DFT results

Hf₂SSeTe₂ (space group Cm, no. 8), As-on-S substitution (site 2 of 2), 1 in 4 | PBE+D3(BJ) | lattice constant a 26.25 Å | b-axis length 3.765 Å | lattice parameter c 6.517 Å | avg. dopant–NN distance (3 neighbors) 2.628 Å | change in cell volume per atom -0.260 %
GaIn₃PSb₃ (space group Pmm2, no. 25), Sn-on-Ga substitution, 1 in 4 | DFT-PBEsol | lattice constant a 4.444 Å | b-axis length 4.472 Å | lattice parameter c 12.57 Å | avg. dopant–NN distance (4 neighbors) 2.844 Å | change in cell volume per atom 1.989 %
Hg₂CdSeTe₂ (space group P3m1, no. 156), Sb-on-Se substitution, 1 in 4 | DFT-PBEsol | lattice constant a 4.537 Å | lattice parameter c 11.08 Å | avg. dopant–NN distance (4 neighbors) 2.724 Å | change in cell volume per atom 1.015 %
C14 Laves phase Fe₂Ti (space group P6₃/mmc, no. 194) | DFT-PBE (remark: doubtful) | lattice constant a 4.764 Å | lattice parameter c 7.753 Å [experiment: a = 4.777, c = 7.807 Å (MgZn2 type, 64.6 at% Fe)]
Hf₅S₈Se₂ (space group P-3m1, no. 164), As-on-Se substitution, 1 in 6 | PBE+D3(BJ) | lattice constant a 3.619 Å | lattice parameter c 28.89 Å | avg. dopant–NN distance (3 neighbors) 2.679 Å | change in cell volume per atom -0.993 %
SnSiGeO₆ (space group P1, no. 1) | DFT (r2SCAN) | lattice constant a 4.881 Å | b-axis length 5.184 Å | lattice parameter c 5.749 Å
Co3Ni2Si10 (space group P-1) | DFT (LDA) | lattice constant a 3.740 Å | b-axis length 6.488 Å | lattice parameter c 8.346 Å
purple plague (Al₂Au) | DFT (r2SCAN) | lattice constant a 6.006 Å | theoretical density 7.693 g/cc | nearest-neighbor distance averaged over all atoms 2.601 Å | avg. distance from Al to its 4 NNs 2.601 Å [experiment: a = 5.99 Å (C1 (fluorite or antifluorite type)), density = 7.71 g/cm³ (fcc, X-ray density from lattice constant)]
ZrHf₂C₃ (space group P2/m, no. 10), B-on-C substitution (site 1 of 4), 8.33% B | DFT-PBEsol | lattice constant a 5.690 Å | b-axis length 3.286 Å | lattice parameter c 8.045 Å | avg. dopant–NN distance (6 neighbors) 2.357 Å | change in cell volume per atom 0.824 %
Sn₂STe (space group R-3m, no. 166), Bi-on-Sn substitution, 1 in 14 | DFT-PBEsol | lattice constant a 4.284 Å | lattice parameter c 20.46 Å | avg. dopant–NN distance (6 neighbors) 3.017 Å | change in cell volume per atom 0.427 %
Ba2SrO3 (space group P-3m1), La substituting for Ba, 25% La | DFT-PBE | lattice constant a 3.796 Å | lattice parameter c 9.454 Å | avg. dopant–NN distance (6 neighbors) 2.533 Å | change in cell volume per atom -4.465 %
MgNaAs (space group P4/nmm, no. 129) | DFT (r2SCAN) | lattice constant a 4.395 Å | lattice parameter c 7.107 Å [experiment: a = 4.417, c = 7.13 Å (diffraction)]
ZnCuBaAs₂ (space group I-4m2, no. 119), Ni-on-Zn substitution, 20% Ni | DFT-PBE | lattice constant a 4.161 Å | avg. dopant–NN distance (4 neighbors) 2.348 Å | change in cell volume per atom -1.002 %
RuNi (space group R-3m) | DFT-PBE | lattice constant a 2.620 Å | lattice parameter c 12.60 Å | theoretical density 10.62 g/cc | nearest-neighbor distance averaged over all atoms 2.588 Å | minimum interatomic distance 2.588 Å
Al₃Ga₂InN₆ (space group Cm, no. 8), C-on-N substitution (next to 1 Al, 1 Ga and 2 In), 1 in 18 | DFT (r2SCAN) | lattice constant a 11.88 Å | b-axis length 3.175 Å | lattice parameter c 7.632 Å | avg. dopant–NN distance (4 neighbors) 2.044 Å | change in cell volume per atom 0.632 %
GaInS₂ (space group P-6m2, no. 187) | r²SCAN+D3(BJ) | lattice constant a 3.718 Å | lattice parameter c 15.96 Å
Ag₂Se (space group P2₁2₁2₁, no. 19) | DFT (r2SCAN) | lattice constant a 4.443 Å | b-axis length 7.072 Å | lattice parameter c 7.679 Å [experiment: a = 4.336, b = 7.07, c = 7.774 Å (290 K, diffraction, on the paper's own axes)]
alpha-Bi2SeO5 (space group Aem2) | r²SCAN+D3(BJ) | lattice constant a 11.36 Å | b-axis length 16.27 Å | lattice parameter c 5.480 Å [experiment: a = 11.425, b = 16.244, c = 5.487 Å (293 K, diffraction, on the paper's own axes)]
TaSe₂, 2D sheet | DFT-PBE | lattice constant a 3.502 Å | thickness d from the bottommost to the topmost atom 3.306 Å
GeSi₃O₈ (space group C2, no. 5), N-on-O substitution (site 2 of 4), 12.5% N | DFT-PBE | lattice constant a 7.323 Å | b-axis length 7.331 Å | lattice parameter c 7.037 Å | avg. dopant–NN distance (2 neighbors) 1.781 Å | change in cell volume per atom 2.408 %
Hg₃Cd₃Se₂Te₄ (space group P1, no. 1), Sb-on-Se substitution (site 1 of 2), 1 in 4 | DFT (r2SCAN) | lattice constant a 4.579 Å | b-axis length 7.830 Å | lattice parameter c 12.09 Å | avg. dopant–NN distance (4 neighbors) 2.753 Å | change in cell volume per atom 1.159 %
Au (space group Fm-3m, no. 225) | DFT-PBEsol | lattice constant a 4.080 Å [experiment: a = 4.07 Å (cubic)]
TiZr₂N₃ (space group P-3m1, no. 164) | DFT-PBEsol | lattice constant a 3.148 Å | lattice parameter c 7.670 Å
Bi₂LaO₄Br (space group P4/mmm, no. 123), Sn-on-Bi substitution, 25% Sn | DFT-PBE | lattice constant a 4.000 Å | lattice parameter c 9.389 Å | avg. dopant–NN distance (4 neighbors) 2.176 Å | change in cell volume per atom -1.569 %